Simulation summary

| Crystal | Symmetry | System | Theory | Result | lab value |
|---|---|---|---|---|---|
| AlBN2 | R3m, rhombohedral | 10 GPa | r2SCAN | volume change -3.498 % | - |
| AsSeCl | P3m1, trigonal | +1.5% equibiaxial strain in (0001) | r2SCAN+D4 | volume per atom 25 Å3/atom | - |
| ScYAlN3 | P-3m1, trigonal | - | PET-OMAD-S (machine-learned potential) | formation energy -1.6 eV atom⁻¹ | - |
| SrGeTa2O8 | C2/m, monoclinic | lattice parameters set to SrGeV2O8 values | PBEsol | lowest zone-center optical phonon frequency (negative if imaginary) 16.21 cm-1; average ε∞ 3.664; n_avg (long-wavelength limit, mean over directions) 1.914 | - |
| Nb3Sb | Pm-3n, cubic | - | optB88-vdW | volume per atom 19 Å3/atom | volume 18.24 Å³/atom (diffraction) |
| MgZn2In2O6 | R3m, rhombohedral | -1% equibiaxial strain in (11-20) | r2SCAN | static k value 12 | - |
| NiSiS3 | C2/m, monoclinic | lattice parameters set to PdSiS3 values | EV93 | calculated energy gap 0.8 eV | - |
| cubic Cu3N | - | +0.75% equibiaxial strain in (001) | r2SCAN | strain-induced change in total energy 1.393 meV per atom; mean biaxial stress (tension positive) 2.153 GPa | - |
| ordered Zn0.5Cd0.5S | P-4m2, tetragonal | - | Stillinger-Weber (force field) | volume per atom 22 Å3/atom | - |
| K4ZnSb2 | R-3m, rhombohedral | +2% (10-10) biaxial strain, out-of-plane dimension fixed | r2SCAN | lowest zone-center optical phonon frequency (negative if imaginary) 27.19 cm-1 | - |
| SrAgNiZn | R3m, rhombohedral | lattice parameters set to SrIrNiZn values | BEEF-vdW | D(E) averaged from about 0.2 eV below to about 0.2 eV above EF 0.433 states/eV per atom; mean magnitude of the group velocity on the Fermi surface 5.008 10⁵ m/s | - |
| Ru2O3 | Immm | - | GFN1-xTB (tight binding) | volume per atom 12 Å3/atom | - |